Computed values

Ga2(HPO3)3 (P1, triclinic); DFT-PBE; volume 16.9 Å³ per atom [experiment: Ga2(HPO3)3 (P63/m): volume = 11.55 Å³/atom (diffraction)]